First-principles data

When KAg2SbSe4 (No. 121) (under biaxial strain of -0.5% in the (100) plane) is calculated with r²SCAN, the computed smallest direct gap is 0.848 eV. We ran HSE on CsSnBr3 (No. 140) and found that its computed smallest direct gap is 1.158 eV. When TiTe2 (P63mc) (+3% biaxial strain in the (0001) plane) is calculated with rVV10, the computed band gap is 0.00 eV. When unstrained TiTe2 (P-3m1) is measured, the band gap is 0 eV (metallic, no gap). We ran r²SCAN on K6O2S (No. 162) (external pressure of 1.5 GPa) and found that its computed band gap is 1.27 eV.